## Y2PdNiBi2 in R3m, Cu replacing Ni, 1/4 substitution
DFT-PBEsol results
substitution energy: 0.79 eV

## InSbTe2Se, two-dimensional (2D) nanosheet
DFT-r2SCAN results
remark: doubtful
CBM depth below vacuum: 4.22 eV

## HfVN2 in P-6m2
DFT (LDA) results
calculated bandgap: 0.00 eV

## hafnium titanate in Pc, (010) surface, 5.3 Å thin film
DFT-PBEsol results
CBM depth below vacuum: 4.21 eV

## Si2CGe in P3m1, neutral interstitial C, 32-atom cell, μi = μi(pure element)
DFT-PBEsol results
remark: doubtful
defect formation enthalpy ΔHf: 1.22 eV

## beta-silicon nitride in P63/m, (0001) surface, 7.3 Å thin film
PBE0@PBE results
CBM depth below vacuum: 2.98 eV
measured: Si3N4 (amorphous): electron affinity 2 eV

## Sn2SSe in Pmn21, (100) surface, 6.2 Å thin film
DFT-PBE results
average nearest-neighbor distance ⟨dNN⟩: 2.570 angstrom
film thickness measured between the outermost atomic centers: 3.970 angstrom
minimum nearest-neighbour distance: 2.418 angstrom

## MgZn, (100)-oriented film, ~8 Å thick ({11-20} of the parent hexagonal lattice), outermost Mg replaced by In
DFT-PBE results
calculated bandgap: 0.00 eV

## orthorhombic copper germanium selenide in Imm2, (100) surface, 6.0 Å thin film
DFT-PBE results
density of electronic states g(E) within roughly 0.2 eV on either side of the Fermi level: 0.416 states/eV per atom

## 4H-SnS2 in P63mc
DFT (LDA) results
calculated bandgap: 0.88 eV
measured: band gap 2.22 eV (4-layer polytype, optical absorption)

## Hf6Ta2TeSSe14, sheet
revPBE results
remark: doubtful: it includes the strain energy of another functional's geometry
alloy formation energy referenced to the corresponding Hf3TaSSe7 and Hf3TaTeSe7 sheets: -0.028 meV atom⁻¹

## Pb4SiGe in P4/mmm, (101) surface, 8.3 Å film
DFT-PBE results
work function Φ: 3.70 eV